Computed values

A15 V3Co, +2% uniaxial strain along [110] | MEAM (force field) | average volume per atom 13.0 Å³/atom
In2PbZnCl6 (space group R-3) | r2SCAN meta-GGA | average volume per atom 28.3 Å³/atom
Sc2FeRu3C2P2 (space group Cm), -1.6% biaxial strain in the (100) plane | r2SCAN meta-GGA | average volume per atom 13.0 Å³/atom
Li3NbS2Se2 (space group Cmm2) | r2SCAN meta-GGA | average volume per atom 29.1 Å³/atom
Cu2NiSn (space group P4/mmm), -4.5% uniaxial strain along [110] | DFT (PBEsol) | average volume per atom 13.0 Å³/atom [lab value: unstrained Cu2NiSn (Fm-3m): volume 13.26 Å³/atom (diffraction)]
Cu2HgSnSSe3 (space group Cm) | r2SCAN meta-GGA | average volume per atom 23.8 Å³/atom
ordered VPtSe2.5Te1.5 (space group P3m1), spins alternating (0001) planes | rev-vdW-DF2 | average volume per atom 22.6 Å³/atom
CH7N7O4 (space group Pc), -1% biaxial strain in the (001) plane | rVV10 | average volume per atom 9.0 Å³/atom [lab value: unstrained CH7N7O4 (Pc): volume 9.59 Å³/atom (293 K, diffraction)]